Computed values

With r²SCAN, we obtain for NbWSe4 (Cm) (remark: doubtful: it includes the strain energy of another functional's geometry) a formation energy of -0.68 eV per atom. With HSE, we obtain for L12 TaIr3 (Pm-3m) (at 6 GPa) a volume of 14.4 Å³ per atom. Experimentally, TaIr3 (Pm-3m) at ambient pressure has a volume of 14.70 Å³/atom (diffraction). Calculations on ordered Rb0.5Li0.5Cl (Cmcm) with LDA yield a calculated smallest direct gap of 5.029 eV. With GGA-PBEsol, we obtain for Ru3Co2Al5 (P2/m) a density of states within about 0.2 eV of the Fermi level of 0.679 states/eV per atom, a shear modulus (Hill average) of 116.5 GPa, a Young's modulus (Hill average) of 294.2 GPa, a Poisson's ratio (Hill average) of 0.263, a longitudinal speed of sound in a polycrystal of 6.996 km/s and a transverse speed of sound in a polycrystal of 3.969 km/s. With MACE-MPA-0 (machine-learned potential), we obtain for Hf2ZrNbN4 (Pmmm) a shear modulus (Hill average) of 108.9 GPa, a Young's modulus (Hill average) of 288.3 GPa, a Poisson's ratio (Hill average) of 0.324, a longitudinal speed of sound in a polycrystal of 6.270 km/s, a transverse speed of sound in a polycrystal of 3.203 km/s and an elastic Debye temperature of 470.9 K. Calculations on Al2In (C2/m) with GGA-PBEsol yield a density of states within about 0.2 eV of the Fermi level of 0.437 states/eV per atom, a shear modulus (Hill average) of 12.22 GPa, a Young's modulus (Hill average) of 34.28 GPa, a Drude plasma energy (mean over directions) of 11.70 eV, a resistivity times mean free path, ρλ (mean over directions) of 5.603 10⁻¹⁶ Ω m² and a Poisson's ratio (Hill average) of 0.403. With PET-OMat-S (machine-learned potential), we obtain for B2NP (Pmn21) a lowest optical phonon at the zone centre (negative if imaginary) of 236.9 cm⁻¹, a mean lattice thermal conductivity at 300 K of 66.37 W/(m K) and a mean lattice thermal conductivity at 300 K with a single isotope of each element of 70.24 W/(m K). Calculations on Zr6RhNi (Pm-3) with r²SCAN yield a density of states within about 0.2 eV of the Fermi level of 1.138 states/eV per atom. With GGA-PBEsol, we obtain for NbRu (Pmmn) a volume of 15.6 Å³ per atom. In experiments on NbRu (P4/mmm), the volume is 15.88 Å³/atom (diffraction). With GGA-PBEsol, we obtain for famatinite Cu3SbS4 (I-42m) a lowest optical phonon at the zone centre (negative if imaginary) of 75.23 cm⁻¹. With PET-OMat-S (machine-learned potential), we obtain for MoN (P63/mmc) (remark: without LO-TO splitting) a highest zone-center phonon frequency of 595 cm⁻¹. With GGA-PBEsol, we obtain for NaCa2AgBr6 (R3) a mean electron effective mass of 0.34 electron masses. Calculations on Cu2Ge (Fm-3m) with MS0 yield a volume of 14.4 Å³ per atom. Calculations on Mg2ScNbO6 (R3) with GGA-PBEsol yield a bulk modulus of 164 GPa. Calculations on In2As2STe5 (R3m) with r²SCAN (remark: doubtful: it includes the strain energy of another functional's geometry) yield a formation energy of -0.21 eV per atom. With r²SCAN, we obtain for ScFe2In (Fm-3m) a calculated band gap of 0.00 eV. With r2SCANh, we obtain for ZnIn2TiO6 (R3) (-4.5% uniaxial strain along [0001]) a calculated smallest direct gap of 3.975 eV. With MACE-MPA-0 (machine-learned potential), we obtain for MgRhCuIn (Pmmm) (remark: without LO-TO splitting) a highest zone-center phonon frequency of 244 cm⁻¹. Calculations on AuAsS2 (Pm) (on the lattice of AuPS2) with PBE0 yield a calculated band gap of 1.72 eV. With r2SCAN+SOC, we obtain for AgInSe2 (P3m1) (remark: doubtful: it includes the strain energy of another functional's geometry) a formation energy of -0.44 eV per atom. Experiment gives AgInSe2 (I-42d) a formation enthalpy of -241.8 kJ/mol. Calculations on CaGe (Cmcm) with PBEsol+D3 yield a calculated band gap of 0.00 eV. Calculations on WMoRu (P4/nmm) with HSE yield a lowest optical phonon at the zone centre (negative if imaginary) of 86.24 cm⁻¹. With r2SCAN-L, we obtain for PtCd3 (Pmmm) a volume of 19.2 Å³ per atom. Calculations on Ca2Cu2SiGe (P-6m2) with HISS (remark: doubtful: it relaxed to a cell whose proportions differ from the given one's by over 8%; without LO-TO splitting) yield a highest zone-center phonon frequency of 315 cm⁻¹.